Simulation summary

When AlB$_{5}$N$_{6}$ in Amm2 (P = 4.5 GPa) is calculated with PBE+D3(BJ), the volume is 9 Å³/atom.
We ran PBEsol on SnSiO$_{4}$ in C222$_{1}$ and found that its volume is 16 Å³/atom.
We ran MACE-MPA-0 (machine-learned potential) on Cs$_{5}$Cl$_{3}$Br$_{2}$ in Cmmm (+2% strain applied along the [010] axis) and found that its volume is 39 Å³/atom.
When CaZrPd$_{4}$Bi$_{2}$ in R-3m (P = 2 GPa) is calculated with PBEsol, the volume is 19 Å³/atom.
We ran r²SCAN+rVV10 on YCd$_{3}$ in Fm-3m (P = 1 GPa) and found that its volume is 22 Å³/atom. In experiments on YCd3 (Fm-3m) at ambient pressure, the volume is 25.45 Å³/atom (diffraction).
When BiTe in P-3m1 ((0001) plane strained biaxially by +1.6%) is calculated with GFN1-xTB (tight binding), the volume is 31 Å³/atom. In the lab, unstrained BiTe (P-3m1) shows a volume of 33.94 Å³/atom (diffraction).
When WCrGe$_{2}$Si$_{2}$ in Amm2 is calculated with r²SCAN+SOC, the volume is 14 Å³/atom.
When Ti$_{4}$CN$_{3}$ in R-3m is calculated with PBEsol, the volume is 9 Å³/atom.
When YTaO$_{4}$ in Cmmm is calculated with WC, the volume is 13 Å³/atom. Experimentally, YTaO4 (P2/c) has a volume of 12.21 Å³/atom (diffraction).
When beta-Ag$_{2}$Te in P2$_{1}$/c ((010) plane strained biaxially by +0.8%) is calculated with PBEsol, the volume is 22 Å³/atom. In experiments on unstrained Ag2Te (P21/c), the volume is 22.61 Å³/atom (diffraction).
When RuMo in P3m1 is calculated with MACE-MPA-0 (machine-learned potential), the volume is 15 Å³/atom.
We ran PET-OMat-S (machine-learned potential) on Ti3W3Al2C4 in P3m1 and found that its volume is 12 Å³/atom.